The Cd_Pd defect in PdCu6Zn in No. 187 (substituted fraction x = 1/6) was studied in PBEsol, where its D(E) averaged from about 0.4 eV below to about 0.4 eV above EF equals 0.328 states/eV per atom.
Within r2SCAN, a (1 0 0)-oriented surface of Pd8Al2Sb in No. 12 (film thickness 6.6 Å) is found to have a D(E) averaged from about 0.2 eV below to about 0.2 eV above EF of 0.451 states/eV per atom.
Within MACE-MPA-0 (machine-learned potential), the Al_Sn defect (site 2 of 2) in SnSiGe2 in No. 26 (substituted fraction x = 1/8) is found to have a substitutional energy of -0.10 eV.
The S_Se defect in CdInAlSe4 in No. 82 (substituted fraction x = 1/20) was studied in r2SCAN, where its substitutional energy equals -0.22 eV.
Within mBEEF, the P_V defect (site 2 of 3) in Ba5V5O14 in No. 164 (substituted fraction x = 1/5) (remark: doubtful: it includes the strain energy of another functional's geometry) is found to have a substitutional energy of 2.36 eV.
The (11-20) surface of MgHg3Te4 in R3m (11.5 Å film) was studied in PBEsol, where its ionisation energy equals 5.05 eV.
Within HSE06, a (0 1 0)-oriented surface of Tl5Cl3Br2 in No. 12 (film thickness 4.4 Å) is found to have an electron affinity (EA) of 1.78 eV.
The (110) surface of Mg5Zn in P4/mmm (4.5 Å film) was studied in LDA, where its vacuum work function equals 3.77 eV.
Within PBEsol, hexagonal NiSe in P63/mmc is found to have a V/N of 14.7 A^3/atom. In experiments on it, the volume is 15.55 Å³/atom (diffraction).
Within r2SCAN+SOC, a (0 1 0)-oriented surface of Sr2Pt2In in No. 15 (film thickness 8.9 Å) (remark: doubtful: it includes the strain energy of another functional's geometry) is found to have a surface energy per unit area of 1.01 J/m².
The Vac_Pt^{×} defect in Sr3Pt4Zn4 in No. 121 (33 atoms/cell) was studied in r2SCAN, where its D(E) averaged from about 0.4 eV below to about 0.4 eV above EF equals 0.341 states/eV per atom.
The K_Sr defect in SrP4 in No. 2 (substituted fraction x = 1/6) was studied in r2SCAN+D3(BJ), where its computed largest eigenvalue gap in the neighborhood of the Fermi level equals 0.450 eV and its computed gap between the highest occupied and lowest unoccupied levels equals 0.000 eV.
Within MS-PBEl, the (110) surface of Ba3Ga4Si2 in C2/m (16.2 Å film) (remark: doubtful: it includes the strain energy of another functional's geometry) is found to have a surface energy per unit area of 0.74 J/m².
TiZr4In in P2/m was studied in HISS, where its V/N equals 22.1 A^3/atom.
Ti2GeO6 in No. 15 was studied in PBEsol, where its a equals 11.53 angstrom, its b equals 12.28 angstrom, its cell parameter along the c axis equals 5.899 angstrom, its crystal density equals 2.444 g/cm3, its mean nearest-neighbour (NN) spacing equals 1.768 angstrom and its cell angle beta (conventional cell) equals 120.7 degrees.
The (11-20) surface of ZrNiSi in P63mc (8.0 Å film) was studied in PBEsol, where its D(E) averaged from about 0.2 eV below to about 0.2 eV above EF equals 0.599 states/eV per atom.
Within HSE12s, a (1 0 1)-oriented surface of RhPdBi4 in No. 123 (film thickness 7.7 Å) (remark: doubtful: it includes the strain energy of another functional's geometry) is found to have a surface energy per unit area of 0.54 J/m².
Within r2SCAN, the Si_Ge defect in Zr4AuGe in No. 124 (substituted fraction x = 1/4) is found to have a D(E) averaged from about 0.4 eV below to about 0.4 eV above EF of 0.896 states/eV per atom.
A (11-20)-oriented surface of beta-SrCN2 in No. 166 (film thickness 3.9 Å) was studied in r2SCAN, where its ionisation energy equals 4.94 eV.
Within r2SCAN, a (0 1 0)-oriented surface of Ba2SrSn2Sb4 in No. 12 (film thickness 8.0 Å) is found to have a surface energy per unit area of 0.45 J/m².
A (1 1 0)-oriented surface of In2SbSe in No. 123 (film thickness 11.9 Å) was studied in r2SCAN (remark: doubtful), where its D(E) averaged from about 0.2 eV below to about 0.2 eV above EF equals 0.300 states/eV per atom.
MgAg2GeS4 in No. 82 was studied in HSE06 (remark: doubtful), where its directionally averaged hole effective mass (harmonic mean) equals 0.872 m_0.
A (0001)-oriented surface of Ni2Sn3 in No. 194 (film thickness 6.2 Å) was studied in TASK, where its computed energy band gap equals 0.00 eV.
The Vac_Ga^{×} defect (site 4 of 7) in Ga7AlSe6S2 in No. 156 (48-atom host supercell, chemical potentials taken from the elemental phases) was studied in LDA (remark: doubtful: it includes the strain energy of another functional's geometry), where its formation enthalpy equals 2.67 eV.